First-principles data

rhombohedral LiLuMgWO$_6$ [R3, no. 146]
functional: r2SCAN
density: 7.14 g/cc
ΔE vs. competing phases: 43 meV per atom
cohesive energy (E$_{coh}$): 6.14 eV/atom

PdGa2S4 [P42/mnm]
functional: r2SCAN+rVV10
net magnetic moment μ: 0.00 μB per atom

CuBr [I4/m]
functional: rev-vdW-DF2
ΔE$_f$: -0.16 eV/atom
experimental value: CuBr (F-43m): formation enthalpy -104.6 kJ/mol (298 K)

cubic Sc$_6$Rh$_8$Pt$_8$Si$_7$ [Fm$\bar{3}$m, no. 225], compare: elements
functional: RPBE
electronic band gap from the Hammer–Hansen–Nørskov (RPBE) functional: 0.00 eV

B-type lutetium oxide
functional: r2SCAN
r2SCAN electronic dielectric constant: 4.15
experimental value: Lu2O3 (Ia-3): electronic permittivity 4

cubic Mg$_3$MnO$_4$ [Pm$\bar{3}$m, no. 221]
functional: r2SCAN
volume: 9.7 Å³/atom

AgVO3 [I41md]
functional: r2SCAN+rVV10
density: 5.59 g/cc
ΔE vs. competing phases: 81 meV per atom
cohesive energy (E$_{coh}$): 5.13 eV/atom
experimental value: AgVO3 (orthorhombic): density 5200 kg/m³

monoclinic iron(III) selenide (Fe$_2$Se$_3$) [C2/m, no. 12]
functional: r2SCAN
volume: 26.4 Å³/atom

CaEuSi2O6 [Fm-3m]
functional: r2SCAN
density: 5.99 g/cc
ΔE vs. competing phases: 246 meV per atom
cohesive energy (E$_{coh}$): 6.06 eV/atom
total density of states (TDOS) at E$_F$: 0.17 per eV per atom

defect chalcopyrite HgAl$_2$Se$_4$
functional: HSE06
calculated E$_g$ (direct): 2.41 eV

orthorhombic Sr$_2$CaF$_6$ [Immm, no. 71]
functional: r2SCAN
volume: 15.2 Å³/atom

monoclinic Co$_3$Mn$_2$O$_6$(OH)$_4$ [Cm, no. 8]
functional: r2SCAN+rVV10
max. atomic moment: 3.19 μ_B

monoclinic AgHg$_2$InS$_4$ [Cm, no. 8]
functional: HSE06
calculated E$_g$ (direct): 0.67 eV

TiP2S6 [R3]
functional: r2SCAN+rVV10
volume: 22.1 Å³/atom
experimental value: TiP2S6 (Fdd2): volume 24.13 Å³/atom (diffraction)

cubic Ca$_8$Ni [Fm$\bar{3}$m, no. 225]
functional: PBE
ΔE$_f$: -0.04 eV/atom

Hf2WO7 [C2221]
functional: PBE
volume: 14.4 Å³/atom

RbZnAuS2 [Cmme]
functional: HSE06
calculated E$_g$ (direct): 2.65 eV

SrI2 [Pbca]
functional: HSE06
calculated band gap: 4.87 eV

CsZn4P3 [P4/mmm]
functional: HSEsol
ΔE$_f$: -0.39 eV/atom

Y3NCl6 [P-1]
functional: r2SCAN+rVV10
ΔE$_f$: -2.58 eV/atom

triclinic Ba$_2$P$_2$PoS$_5$ [P1, no. 1]
functional: r2SCAN+rVV10
volume: 28.1 Å³/atom

tetragonal Fe$_{11}$Co$_3$Ir$_2$ [P4/mmm, no. 123]
functional: r2SCAN
ΔE$_f$: -0.16 eV/atom

hexagonal RuBe [P6$_3$/mmc, no. 194]
functional: r2SCAN
ΔE$_f$: -0.19 eV/atom

monoclinic FeAlTa$_2$O$_8$ [P2/m, no. 10]
functional: r2SCAN+U
net magnetic moment μ: 0.00 μB per atom